Calculated properties

[PBEsol] Hf3In3Al2 intermetallic (space group P-62m, hexagonal) (remark: without LO-TO splitting): maximum zone-center phonon frequency (no LO-TO splitting) = 297 cm-1
[r2SCAN] Ca4SSe3 (space group Pmmm): cell volume per atom = 25 Å³/atom
[PBEsol] Ca3Hf2ZrO9 (space group Cmmm): calculated lowest direct bandgap = 3.719 eV
[BEEF-vdW] Co2NiAl3 intermetallic (space group C2/m, monoclinic), -4.5% (001) biaxial strain: average DOS within approximately ±0.2 eV of the Fermi level = 0.497 states/eV per atom, E_strain = 42.15 meV/atom, half-trace of the in-plane stress tensor (compression negative) = -12.58 GPa
[PBEsol] Ca3MgRh4N4 (space group I-42m): cell volume per atom = 15 Å³/atom
[PBEsol] iron aluminum silicide Fe3Al2Si (space group P-3m1, trigonal): speed of sound (shear waves, polycrystal) = 4.543 km s⁻¹, Debye temperature from elastic constants = 676.1 K
[PBEsol0] chalcopyrite MgSiAs2: calculated energy gap = 2.3 eV [experiment: band gap 1.83 eV]
[r2SCAN] Sc2PdCuAl4 (space group Amm2): mass density = 4.558 g/cc, ⟨dNN⟩ = 2.552 Å, a-axis lattice constant = 6.647 Å, b = 4.150 Å, unit cell dimension c = 9.717 Å, average Sc-site bond length (17 nearest neighbors) = 3.169 Å
[r2SCAN] Mg3Cu3S4Te2 (space group P3m1): a-axis lattice constant = 3.902 Å, unit cell dimension c = 20.46 Å, mass density = 3.982 g/cc, ⟨dNN⟩ = 2.392 Å, shortest center-to-vertex distance in the S coordination polyhedron = 2.260 Å, longest S bond length in the first coordination shell = 2.390 Å
[HSE06] sodium lutetium iodide Na3LuI6 (space group R3, rhombohedral): mass density = 4.265 g/cc, ⟨dNN⟩ = 3.054 Å, a-axis lattice constant = 7.940 Å, unit cell dimension c = 21.51 Å, average I-site bond length (4 nearest neighbors) = 3.183 Å
[r2SCAN+SOC] TaTi3C2Si2 (space group Pmm2, orthorhombic): average DOS within approximately ±0.2 eV of the Fermi level = 0.537 states/eV per atom
[SevenNet-l3i5 (machine-learned potential)] niobium zirconium nitride NbZrN (space group P4/nmm, tetragonal): B0 = 117 GPa
[r2SCAN] Pt2AgZn (space group P4/mmm): average DOS within approximately ±0.2 eV of the Fermi level = 0.305 states/eV per atom, free-carrier plasma energy averaged over all directions = 7.466 eV, free-carrier plasma energy in the ab plane = 7.778 eV, intraband plasma frequency ωp (E ∥ c) = 6.801 eV, orientation-averaged ρλ product = 9.308 10⁻¹⁶ Ω m², basal-plane ρλ = 8.308 10⁻¹⁶ Ω m²
[TASK] indium gallium aluminum arsenide InGa5AlAs7 (space group R3m, rhombohedral): electron effective mass m* = 0.08 m0
[PBEsol] Cs5HBr4 (space group I4/m, tetragonal): cell volume per atom = 44 Å³/atom
[PBEsol] chalcopyrite ZnGeN2: directionally averaged hole effective mass (harmonic mean) = 0.400 m0, Hill shear modulus = 97.73 GPa, E_Hill = 248.6 GPa, elastic stiffness constant C11 = 259.7 GPa, elastic stiffness constant C12 = 137.5 GPa
[SCAN+rVV10] Cs2ThCl4IBr (space group Cm): cell volume per atom = 36 Å³/atom
[r2SCAN] LiMoCl6 (space group R-3): lowest zone-centre optic mode frequency (negative when imaginary) = -357.5 cm-1
[PBEsol] BeSeO4 (space group I-4, tetragonal): electron effective mass m* = 0.78 m0
[PBEsol] scandium gold zinc silicide Sc2AuZnSi2 (space group P-6m2, hexagonal): cell volume per atom = 17 Å³/atom
[HSE06] LuPd (space group Cmcm), on the lattice of YPd: calculated energy gap = 0.0 eV
[PBEsol] ZrTi2AgIn2 intermetallic (space group I4/mmm, tetragonal): lowest zone-centre optic mode frequency (negative when imaginary) = 74.99 cm-1
[MACE-MPA-0 (machine-learned potential)] BaSrCa2P2O (space group I4mm, tetragonal), uniaxial strain ∥ [001]: +0.5%: cell volume per atom = 25 Å³/atom
[PBEsol] fergusonite YTaO4 (space group C2/c, monoclinic): cell volume per atom = 12 Å³/atom [experiment: YTaO4 (P2/c): volume 12.22 Å³/atom (diffraction)]